Calculated properties

Q: What does Boltzmann equation in r2SCAN give for PdPo₇O₁₆ (No. 1)?
A: The share of the lattice thermal conductivity that is tunnelling between modes at 300 K by the Boltzmann equation in r2SCAN is 40.38 %, the ratio of the best direction's lattice thermal conductivity to the worst's at 300 K by the Boltzmann equation in r2SCAN is 1.36, the lattice thermal conductivity in its worst direction at 300 K by the Boltzmann equation in r2SCAN is 1.42 W/(m K), the mean width of the phonons, as a share of their frequency, in r2SCAN at 300 K is 4.2 % and the mean lattice thermal conductivity in r2SCAN at 300 K is 1.65 W/(m K).

Q: What does Boltzmann equation in r2SCAN give for Fe₃Sr₂O₃Se₂ (No. 55)?
A: The share of the lattice thermal conductivity that is tunnelling between modes at 300 K by the Boltzmann equation in r2SCAN is 14.81 % and the mean width of the phonons, as a share of their frequency, in r2SCAN at 300 K is 3.0 %.

Q: What does Boltzmann equation in r2SCAN give for Nb₃Ta₅O₁₂ (No. 1)?
A: The share of the lattice thermal conductivity that is tunnelling between modes at 300 K by the Boltzmann equation in r2SCAN is 1.13 %, the ratio of the best direction's lattice thermal conductivity to the worst's at 300 K by the Boltzmann equation in r2SCAN is 1.11, the lattice thermal conductivity in its worst direction at 300 K by the Boltzmann equation in r2SCAN is 12.77 W/(m K), the mean width of the phonons, as a share of their frequency, at 300 K by the Boltzmann equation in r2SCAN is 0.77 %, the mean lattice thermal conductivity at 300 K by the Boltzmann equation in r2SCAN is 13.37 W/(m K) and the mean lattice thermal conductivity in r2SCAN at 300 K in grains of 50 nm is 4.1 W/(m K).

Task: estimate the Boltzmann equation in r2SCAN result for VCsN₂ (No. 64).
Answer: share of the lattice thermal conductivity that is tunnelling between modes at 300 K by the Boltzmann equation in r2SCAN 6.01 %, ratio of the best direction's lattice thermal conductivity to the worst's at 300 K by the Boltzmann equation in r2SCAN 7.97, lattice thermal conductivity in its worst direction at 300 K by the Boltzmann equation in r2SCAN 0.84 W/(m K), mean width of the phonons, as a share of their frequency, at 300 K by the Boltzmann equation in r2SCAN 1.99 % and mean lattice thermal conductivity in r2SCAN at 300 K 4.2 W/(m K)

Q: What does Boltzmann equation in r2SCAN give for NaCa2Mg2V3O12 (I41/acd)?
A: The share of the lattice thermal conductivity that is tunnelling between modes at 300 K by the Boltzmann equation in r2SCAN is 27.65 %, the ratio of the best direction's lattice thermal conductivity to the worst's at 300 K by the Boltzmann equation in r2SCAN is 1.04, the lattice thermal conductivity in its worst direction at 300 K by the Boltzmann equation in r2SCAN is 3.25 W/(m K), the mean width of the phonons, as a share of their frequency, at 300 K by the Boltzmann equation in r2SCAN is 2.00 % and the mean lattice thermal conductivity in r2SCAN at 300 K is 3.33 W/(m K).

Task: estimate the Boltzmann equation in r2SCAN result for RuMgGdB₆ (No. 10).
Answer: share of the lattice thermal conductivity that is tunnelling between modes at 300 K by the Boltzmann equation in r2SCAN 1.80 % and mean width of the phonons, as a share of their frequency, at 300 K by the Boltzmann equation in r2SCAN 0.61 %

Task: estimate the Boltzmann equation in r2SCAN result for high-pressure orthorhombic FeP₄.
Answer: share of the lattice thermal conductivity that is tunnelling between modes at 300 K by the Boltzmann equation in r2SCAN 0.27 %, ratio of the best direction's lattice thermal conductivity to the worst's at 300 K by the Boltzmann equation in r2SCAN 1.29, lattice thermal conductivity in its worst direction at 300 K by the Boltzmann equation in r2SCAN 31.31 W/(m K), mean width of the phonons, as a share of their frequency, at 300 K by the Boltzmann equation in r2SCAN 0.21 % and mean lattice thermal conductivity in r2SCAN at 300 K 35.5 W/(m K)

Q: What does Boltzmann equation in r2SCAN give for WYB₄ (No. 55)?
A: The share of the lattice thermal conductivity that is tunnelling between modes at 300 K by the Boltzmann equation in r2SCAN is 1.85 % and the mean width of the phonons, as a share of their frequency, at 300 K by the Boltzmann equation in r2SCAN is 0.35 %.

Q: What does Boltzmann equation in r2SCAN give for ZnCd₂MgO₄ (No. 74)?
A: The share of the lattice thermal conductivity that is tunnelling between modes at 300 K by the Boltzmann equation in r2SCAN is 13.38 %, the ratio of the best direction's lattice thermal conductivity to the worst's at 300 K by the Boltzmann equation in r2SCAN is 1.11, the lattice thermal conductivity in its worst direction at 300 K by the Boltzmann equation in r2SCAN is 4.76 W/(m K), the mean width of the phonons, as a share of their frequency, at 300 K by the Boltzmann equation in r2SCAN is 4.94 % and the mean lattice thermal conductivity at 300 K by the Boltzmann equation in r2SCAN is 5.01 W/(m K).

Task: estimate the Boltzmann equation in r2SCAN result for Cd₄SeS₃ (No. 31).
Answer: share of the lattice thermal conductivity that is tunnelling between modes at 300 K by the Boltzmann equation in r2SCAN 1.71 %, ratio of the best direction's lattice thermal conductivity to the worst's at 300 K by the Boltzmann equation in r2SCAN 1.08, lattice thermal conductivity in its worst direction at 300 K by the Boltzmann equation in r2SCAN 7.76 W/(m K), mean width of the phonons, as a share of their frequency, at 300 K by the Boltzmann equation in r2SCAN 1.59 %, mean lattice thermal conductivity at 300 K by the Boltzmann equation in r2SCAN 7.96 W/(m K) and mean lattice thermal conductivity in r2SCAN at 300 K in grains of 50 nm 2.3 W/(m K)

Q: What does Boltzmann equation in r2SCAN give for orthorhombic perovskite MgNaH₃?
A: The share of the lattice thermal conductivity that is tunnelling between modes at 300 K by the Boltzmann equation in r2SCAN is 8.00 %, the ratio of the best direction's lattice thermal conductivity to the worst's at 300 K by the Boltzmann equation in r2SCAN is 1.12, the lattice thermal conductivity in its worst direction at 300 K by the Boltzmann equation in r2SCAN is 5.64 W/(m K), the mean width of the phonons, as a share of their frequency, at 300 K by the Boltzmann equation in r2SCAN is 3.70 % and the mean lattice thermal conductivity in r2SCAN at 300 K is 6.08 W/(m K).

Q: What does Boltzmann equation in r2SCAN give for GaZnLiGeP₂S₂ (No. 113)?
A: The share of the lattice thermal conductivity that is tunnelling between modes at 300 K by the Boltzmann equation in r2SCAN is 0.72 %, the ratio of the lattice thermal conductivity in r2SCAN at 300 K in the best direction to that in the worst is 1.1, the lattice thermal conductivity in r2SCAN at 300 K in the worst direction is 16.59 W/(m K), the mean width of the phonons, as a share of their frequency, in r2SCAN at 300 K is 0.9 % and the mean lattice thermal conductivity at 300 K by the Boltzmann equation in r2SCAN is 17.68 W/(m K).

Task: estimate the Boltzmann equation in r2SCAN result for X2-Y₂SiO₅ (No. 15).
Answer: share of the lattice thermal conductivity that is tunnelling between modes at 300 K by the Boltzmann equation in r2SCAN 12.74 %, ratio of the best direction's lattice thermal conductivity to the worst's at 300 K by the Boltzmann equation in r2SCAN 1.10, lattice thermal conductivity in r2SCAN at 300 K in the worst direction 3.60 W/(m K), mean width of the phonons, as a share of their frequency, at 300 K by the Boltzmann equation in r2SCAN 1.77 % and mean lattice thermal conductivity at 300 K by the Boltzmann equation in r2SCAN 3.74 W/(m K)
In experiments on it, the thermal conductivity is 4.4 W/(m K) (295 K).

Task: estimate the Boltzmann equation in r2SCAN result for ZnBiO₃ (No. 146).
Answer: share of the lattice thermal conductivity that is tunnelling between modes at 300 K by the Boltzmann equation in r2SCAN 27.77 %, ratio of the lattice thermal conductivity in r2SCAN at 300 K in the best direction to that in the worst 1.1, lattice thermal conductivity in r2SCAN at 300 K in the worst direction 1.90 W/(m K), mean width of the phonons, as a share of their frequency, in r2SCAN at 300 K 6.9 % and mean lattice thermal conductivity at 300 K by the Boltzmann equation in r2SCAN 1.99 W/(m K)

Task: estimate the Boltzmann equation in r2SCAN+rVV10 result for CdSb2 (P21/c).
Answer: share of the lattice thermal conductivity that is tunnelling between modes at 300 K by the Boltzmann equation in r2SCAN 4.22 %, ratio of the best direction's lattice thermal conductivity to the worst's at 300 K by the Boltzmann equation in r2SCAN 1.48, lattice thermal conductivity in its worst direction at 300 K by the Boltzmann equation in r2SCAN 2.17 W/(m K), mean width of the phonons, as a share of their frequency, at 300 K by the Boltzmann equation in r2SCAN 2.03 % and mean lattice thermal conductivity at 300 K by the Boltzmann equation in r2SCAN 2.58 W/(m K)

Q: What does Boltzmann equation in r2SCAN+rVV10 give for Au₂BaSiSe₄ (No. 23)?
A: The share of the lattice thermal conductivity that is tunnelling between modes at 300 K by the Boltzmann equation in r2SCAN is 7.16 %, the ratio of the best direction's lattice thermal conductivity to the worst's at 300 K by the Boltzmann equation in r2SCAN is 3.20, the lattice thermal conductivity in its worst direction at 300 K by the Boltzmann equation in r2SCAN is 0.51 W/(m K), the mean width of the phonons, as a share of their frequency, at 300 K by the Boltzmann equation in r2SCAN is 3.35 %, the mean lattice thermal conductivity at 300 K by the Boltzmann equation in r2SCAN is 1.06 W/(m K) and the mean lattice thermal conductivity in r2SCAN with dispersion forces at 300 K in grains of 20 nm is 0.640 W/(m K).

Q: What does Boltzmann equation in r2SCAN give for Mg2CdZn2S5 (I-4m2)?
A: The share of the lattice thermal conductivity that is tunnelling between modes at 300 K by the Boltzmann equation in r2SCAN is 1.52 %, the ratio of the best direction's lattice thermal conductivity to the worst's at 300 K by the Boltzmann equation in r2SCAN is 1.67, the lattice thermal conductivity in its worst direction at 300 K by the Boltzmann equation in r2SCAN is 6.42 W/(m K), the mean width of the phonons, as a share of their frequency, at 300 K by the Boltzmann equation in r2SCAN is 1.37 %, the mean lattice thermal conductivity at 300 K by the Boltzmann equation in r2SCAN is 9.30 W/(m K) and the mean lattice thermal conductivity in r2SCAN at 300 K in grains of 20 nm is 2.7 W/(m K).

Task: estimate the Boltzmann equation in r2SCAN+rVV10 result for MoTe₂ (No. 194) (remark: relaxed again to a volume 12% larger than its try's).
Answer: share of the lattice thermal conductivity that is tunnelling between modes at 300 K by the Boltzmann equation in r2SCAN 0.13 %, ratio of the best direction's lattice thermal conductivity to the worst's at 300 K by the Boltzmann equation in r2SCAN 10.80, lattice thermal conductivity in its worst direction at 300 K by the Boltzmann equation in r2SCAN 2.42 W/(m K), mean width of the phonons, as a share of their frequency, at 300 K by the Boltzmann equation in r2SCAN 0.39 % and mean lattice thermal conductivity at 300 K by the Boltzmann equation in r2SCAN 18.25 W/(m K)
When MoTe2 (P63/mmc) is measured, the thermal conductivity is 2.5 W/(m K) (single crystal, along c, 300 K, TDTR).

Q: What does Boltzmann equation in r2SCAN give for Co₂MgO₄ (No. 10)?
A: The share of the lattice thermal conductivity that is tunnelling between modes at 300 K by the Boltzmann equation in r2SCAN is 0.70 %, the ratio of the best direction's lattice thermal conductivity to the worst's at 300 K by the Boltzmann equation in r2SCAN is 3.74, the lattice thermal conductivity in its worst direction at 300 K by the Boltzmann equation in r2SCAN is 12.94 W/(m K), the mean width of the phonons, as a share of their frequency, at 300 K by the Boltzmann equation in r2SCAN is 0.74 % and the mean lattice thermal conductivity at 300 K by the Boltzmann equation in r2SCAN is 32.46 W/(m K).

Task: estimate the Boltzmann equation in r2SCAN result for α-Al₂O₃ (No. 167).
Answer: share of the lattice thermal conductivity that is tunnelling between modes at 300 K by the Boltzmann equation in r2SCAN 1.71 %, ratio of the best direction's lattice thermal conductivity to the worst's at 300 K by the Boltzmann equation in r2SCAN 1.10, lattice thermal conductivity in its worst direction at 300 K by the Boltzmann equation in r2SCAN 34.70 W/(m K), mean width of the phonons, as a share of their frequency, at 300 K by the Boltzmann equation in r2SCAN 0.73 %, mean lattice thermal conductivity at 300 K by the Boltzmann equation in r2SCAN 35.88 W/(m K) and mean lattice thermal conductivity in r2SCAN at 300 K in grains of 20 nm 12.7 W/(m K)
As measured, Al2O3 (R-3c) has a thermal conductivity of 35 W/(m K) (trigonal).

Task: estimate the Boltzmann equation in r2SCAN result for Sc₂PdB₃C₃Bi (No. 174).
Answer: share of the lattice thermal conductivity that is tunnelling between modes at 300 K by the Boltzmann equation in r2SCAN 1.49 % and mean width of the phonons, as a share of their frequency, in r2SCAN at 300 K 1.1 %

Task: estimate the Boltzmann equation in r2SCAN result for Ga₂MgSiAs₄ (No. 121).
Answer: share of the lattice thermal conductivity that is tunnelling between modes at 300 K by the Boltzmann equation in r2SCAN 0.00 %, ratio of the lattice thermal conductivity in r2SCAN at 300 K in the best direction to that in the worst 1, lattice thermal conductivity in r2SCAN at 300 K in the worst direction 20.71 W/(m K), mean width of the phonons, as a share of their frequency, in r2SCAN at 300 K 0.5 % and mean lattice thermal conductivity at 300 K by the Boltzmann equation in r2SCAN 21.20 W/(m K)

Q: What does Boltzmann equation in r2SCAN give for ilmenite-type ZnSiO₃ (No. 148)?
A: The share of the lattice thermal conductivity that is tunnelling between modes at 300 K by the Boltzmann equation in r2SCAN is 3.59 %, the ratio of the best direction's lattice thermal conductivity to the worst's at 300 K by the Boltzmann equation in r2SCAN is 1.72, the lattice thermal conductivity in its worst direction at 300 K by the Boltzmann equation in r2SCAN is 8.47 W/(m K), the mean width of the phonons, as a share of their frequency, at 300 K by the Boltzmann equation in r2SCAN is 1.39 % and the mean lattice thermal conductivity in r2SCAN at 300 K is 12.6 W/(m K).

Task: estimate the Boltzmann equation in r2SCAN result for MgB₂C₂ (No. 60).
Answer: share of the lattice thermal conductivity that is tunnelling between modes at 300 K by the Boltzmann equation in r2SCAN 2.08 %, ratio of the best direction's lattice thermal conductivity to the worst's at 300 K by the Boltzmann equation in r2SCAN 5.15, lattice thermal conductivity in its worst direction at 300 K by the Boltzmann equation in r2SCAN 9.55 W/(m K), mean width of the phonons, as a share of their frequency, at 300 K by the Boltzmann equation in r2SCAN 0.85 % and mean lattice thermal conductivity in r2SCAN at 300 K 34.4 W/(m K)

Q: What does Boltzmann equation in r2SCAN give for YFe3RhAs12 (P2/c)?
A: The share of the lattice thermal conductivity that is tunnelling between modes at 300 K by the Boltzmann equation in r2SCAN is 18.28 %, the ratio of the best direction's lattice thermal conductivity to the worst's at 300 K by the Boltzmann equation in r2SCAN is 1.05, the lattice thermal conductivity in its worst direction at 300 K by the Boltzmann equation in r2SCAN is 1.93 W/(m K), the mean width of the phonons, as a share of their frequency, at 300 K by the Boltzmann equation in r2SCAN is 1.57 % and the mean lattice thermal conductivity in r2SCAN at 300 K is 1.98 W/(m K).

Q: What does Boltzmann equation in r2SCAN give for AlAsO₄ (No. 109)?
A: The share of the lattice thermal conductivity that is tunnelling between modes at 300 K by the Boltzmann equation in r2SCAN is 1.78 %, the ratio of the best direction's lattice thermal conductivity to the worst's at 300 K by the Boltzmann equation in r2SCAN is 1.18, the lattice thermal conductivity in its worst direction at 300 K by the Boltzmann equation in r2SCAN is 26.29 W/(m K), the mean width of the phonons, as a share of their frequency, at 300 K by the Boltzmann equation in r2SCAN is 0.84 % and the mean lattice thermal conductivity in r2SCAN at 300 K is 27.9 W/(m K).

Q: What does Boltzmann equation in r2SCAN give for PbCs₂Ge (No. 112)?
A: The share of the lattice thermal conductivity that is tunnelling between modes at 300 K by the Boltzmann equation in r2SCAN is 48.97 %, the ratio of the best direction's lattice thermal conductivity to the worst's at 300 K by the Boltzmann equation in r2SCAN is 1.11, the lattice thermal conductivity in its worst direction at 300 K by the Boltzmann equation in r2SCAN is 0.18 W/(m K), the mean width of the phonons, as a share of their frequency, at 300 K by the Boltzmann equation in r2SCAN is 6.41 % and the mean lattice thermal conductivity in r2SCAN at 300 K is 0.19 W/(m K).

Task: estimate the Boltzmann equation in r2SCAN+rVV10 result for HgZn3Se4 (Pmn21).
Answer: share of the lattice thermal conductivity that is tunnelling between modes at 300 K by the Boltzmann equation in r2SCAN 5.61 %, ratio of the best direction's lattice thermal conductivity to the worst's at 300 K by the Boltzmann equation in r2SCAN 1.25, lattice thermal conductivity in its worst direction at 300 K by the Boltzmann equation in r2SCAN 2.27 W/(m K), mean width of the phonons, as a share of their frequency, in r2SCAN with dispersion forces at 300 K 2.4 % and mean lattice thermal conductivity at 300 K by the Boltzmann equation in r2SCAN 2.64 W/(m K)

Q: What does Boltzmann equation in r2SCAN give for YRhB₂O₆ (No. 155)?
A: The share of the lattice thermal conductivity that is tunnelling between modes at 300 K by the Boltzmann equation in r2SCAN is 6.48 % and the mean width of the phonons, as a share of their frequency, at 300 K by the Boltzmann equation in r2SCAN is 1.49 %.

Task: estimate the Boltzmann equation in r2SCAN+rVV10 result for zinc-blende GaSb (No. 216).
Answer: share of the lattice thermal conductivity that is tunnelling between modes at 300 K by the Boltzmann equation in r2SCAN 0.00 %, ratio of the best direction's lattice thermal conductivity to the worst's at 300 K by the Boltzmann equation in r2SCAN 1.00, lattice thermal conductivity in its worst direction at 300 K by the Boltzmann equation in r2SCAN 37.93 W/(m K), mean width of the phonons, as a share of their frequency, at 300 K by the Boltzmann equation in r2SCAN 0.50 % and mean lattice thermal conductivity in r2SCAN with dispersion forces at 300 K 37.93 W/(m K)
Experiment gives it a thermal conductivity of 33 W/(m K) (zincblende, 298 K).

Task: estimate the Boltzmann equation in r2SCAN result for stillwellite-type LaGeBO₅ (No. 144).
Answer: share of the lattice thermal conductivity that is tunnelling between modes at 300 K by the Boltzmann equation in r2SCAN 13.77 %, ratio of the best direction's lattice thermal conductivity to the worst's at 300 K by the Boltzmann equation in r2SCAN 1.82, lattice thermal conductivity in its worst direction at 300 K by the Boltzmann equation in r2SCAN 2.66 W/(m K), mean width of the phonons, as a share of their frequency, at 300 K by the Boltzmann equation in r2SCAN 2.05 % and mean lattice thermal conductivity at 300 K by the Boltzmann equation in r2SCAN 3.38 W/(m K)

Q: What does Boltzmann equation in r2SCAN+rVV10 give for zinc-blende InAs?
A: The share of the lattice thermal conductivity that is tunnelling between modes at 300 K by the Boltzmann equation in r2SCAN is 0.85 %, the ratio of the best direction's lattice thermal conductivity to the worst's at 300 K by the Boltzmann equation in r2SCAN is 1.00, the lattice thermal conductivity in its worst direction at 300 K by the Boltzmann equation in r2SCAN is 26.81 W/(m K), the mean width of the phonons, as a share of their frequency, at 300 K by the Boltzmann equation in r2SCAN is 0.96 % and the mean lattice thermal conductivity in r2SCAN with dispersion forces at 300 K is 26.8 W/(m K).
As measured, it has a thermal conductivity of 26 W/(m K) (zincblende, 298 K).